Compound  Symmetry  System  observed  Method  Remark  Formation enthalpy [eV per atom]
Cu1 Fe1 Si2  Pmn2$_1$  -  -  rSCAN  doubtful: it includes the strain energy of another functional's geometry  -0.07
ordered Zn$_{0.75}$Hg$_{0.25}$S$_{0.25}$Te$_{0.75}$  P3m1  -  -  GGA-PBEsol  -  -0.35
Ge1 Pd1 Pt1 Si1  Pmn2$_1$  -  -  r²SCAN  doubtful: it includes the strain energy of another functional's geometry  -0.54
Co5 Cu1 Sn2  Pmm2  -  -  rev-vdW-DF2  doubtful: it includes the strain energy of another functional's geometry  0.08
C1 Sn2  Imma  -  -  GGA-PBEsol  -  0.61
ordered Ti$_{1.5}$Hf$_{1.5}$AlC$_2$  P$\bar{3}$m1  -  -  rev-vdW-DF2  -  -0.87
Be3 Cd3 S5 Se1  Cm  -  -  PET-OMat-S (machine-learned potential)  -  -0.70
KNa2SbI6  P4/m  -  -  GGA-PBEsol  -  -0.97
Co1 Fe1 Mn1 Ni1  Pmmm  -  -  GGA-PBE  -  -0.01
Ba1 Cl2 F2 Pb1  R$\bar{3}$m  -  -  RPBE  -  -2.41
ordered SrZr$_{0.5}$Ti$_{0.5}$O$_3$  I4/m  -  -  r²SCAN  doubtful: it includes the strain energy of another functional's geometry  -3.55
CaZnGeAs2  P-6m2  -  -  rev-vdW-DF2  -  -0.42
Ca1 Hf2 O6 Sn1  Amm2  -  -  SevenNet-l3i5 (machine-learned potential)  -  -2.90
Cu1 H12 N2 O6 Sn1  P$\bar{1}$  -  -  vdW-DF-C09  doubtful: it includes the strain energy of another functional's geometry  -0.95
WO$_3$ (tungsten(VI) oxide)  P4/nmm  -  WO3 (monoclinic, P21/c): formation enthalpy = -842.7 kJ/mol (298 K)  GGA-PBE  -  -2.16
Au3Ag2In2Sb3  Pm  -  -  GGA-PBEsol  -  0.01
gamma-titanium aluminide  -  -  formation enthalpy = -72.7 kJ/mol  GGA-PBE  -  -0.42
Co2 Li1  P6$_3$/mmc  ferromagnetic order  -  LDA  doubtful: it includes the strain energy of another functional's geometry  0.20
ordered LaGa$_{0.5}$In$_{0.5}$O$_3$  R$\bar{3}$  -  -  MACE-MPA-0 (machine-learned potential)  -  -2.73
Ge1 O6 Sr2 Zr1  Fm$\bar{3}$m  -  -  revPBE  -  -2.61
Ge1 Ir1 Ni1 Si1  Pmn2$_1$  -  -  PET-OMat-S (machine-learned potential)  -  -0.44
Hf2 N4 Nb1 Zr1  P$\bar{6}$m2  -  -  r²SCAN  -  -1.77
Al2 Bi1 La3 O9  P4/mmm  -  -  GGA-PBE  -  -2.62
ordered Pd$_2$Ge$_{0.75}$Si$_{0.25}$  Pmm2  -  -  revTPSS  doubtful: it includes the strain energy of another functional's geometry  -0.51
B1 N2 Sc1  Amm2  -  -  SevenNet-0 (machine-learned potential)  -  -1.11
Al1 Mo6 Si1  Pm$\bar{3}$  -  -  SevenNet-l3i5 (machine-learned potential)  -  -0.32
TaTi3Si3Ge  Pm  -  -  r²SCAN  doubtful: it includes the strain energy of another functional's geometry  -0.66
Ge1 S6 Zn4  Cc  -  -  GGA-PBEsol  -  -0.60
Mn2InAsO6  Cmcm  -  -  PBE+U  -  -1.81
rock-salt NaBr  Fm-3m  -  formation enthalpy = -361 kJ/mol (compiled standard enthalpy)  rSCAN  -  -1.89
Hf1 S4 Sn1  C2/m  -  -  SCAN  doubtful: it includes the strain energy of another functional's geometry  -1.06
N1 Nb1 Ru1  P3m1  -  -  GGA-PBE  -  -0.16